Zr2Fe [I4/mcm], neutral Fe interstitial, 24-atom cell, Fe-rich
functional: GGA-PBE
remark: doubtful: it includes the strain energy of another functional's geometry
formation energy: 1.4 eV

6H-zinc sulfide, (10-10) face, 4.4 Å film
functional: GGA-PBE
electron affinity: 4.2 eV
measured: ZnS (zincblende, F-43m): electron affinity 3.9 eV

MnPS3 [C2/m]
functional: rev-vdW-DF2
lattice constant a: 5.994 Å
lattice constant b: 10.39 Å
lattice constant c: 6.696 Å
measured: a = 6.08 Å (on the paper's own axes)

MnZnPd2 [Pmmm], (110) surface, 6.7 Å film
functional: GGA-PBE
density of states within about 0.2 eV of the Fermi level: 0.423 states/eV per atom
spin polarisation near the Fermi level: -18.56 %
largest spin moment on one atom: 3.947 μB

ordered In₀.₅Ga₀.₅N, thin (11-20)-oriented layer, about 8 Å thick (on the ordered crystal's own axes), with Sc for the outermost In
functional: GGA-PBEsol
electron affinity: 3.0 eV

ordered Na₀.₅Li₀.₅ScF₄ [#10]
functional: r²SCAN
remark: doubtful: it includes the strain energy of another functional's geometry
formation energy: -3.8 eV/atom

Co2PtNiAl4 [P4/mmm], (110) surface, 9.9 Å film
functional: GGA-PBEsol
surface energy: 2.0 J/m2

ordered Ga₀.₅Al₀.₅ [#166]
functional: optB86b-vdW
density of states within about 0.2 eV of the Fermi level: 0.411 states/eV per atom
mean Fermi velocity: 13.97 10⁵ m/s

ordered Ga₀.₅Al₀.₅BN₂ [#8], (0 1 0) face, 5.7 Å film
functional: GGA-PBE
theoretical smallest direct gap: 2.491 eV

ordered RuGe₀.₂₅Si₀.₇₅ [#146], neutral Ru vacancy (next to 1 Ge, 6 Ru and 6 Si), 32-atom cell
functional: r2SCAN+rVV10
theoretical gap between filled and empty levels: 0.000 eV

low quartz (silica), Ge atom occupying a Si lattice site, 1 in 9
functional: r²SCAN
lattice constant a: 4.927 Å
lattice constant c: 5.435 Å
mean distance from the doped site to its 4 nearest neighbours: 1.729 Å
change in volume per atom: 0.805 %

rock-salt lead selenide, (1 1 0) face, 8.6 Å film
functional: HSE
electron affinity: 3.4 eV
measured: PbSe (Fm-3m): electron affinity 4.2 eV

ordered Hf₀.₅Ti₀.₅GeSi [#5]
functional: PET-OMat-S (machine-learned potential)
shear modulus (Hill average): 84.38 GPa
Young's modulus (Hill average): 205.5 GPa

hexagonal diamond silicon [#194]
functional: GGA-PBEsol
volume: 20 Å³/atom
measured: Si (Fd-3m): volume 20.02 Å³/atom (298 K, diffraction)

TiHf₂S₆ [#12], nanosheet, 2 layers
functional: GGA-PBE
ionization energy: 6.1 eV

L12 cerium trialuminide, (1 1 1) face, 5.0 Å film
functional: GGA-PBEsol
work function: 3.3 eV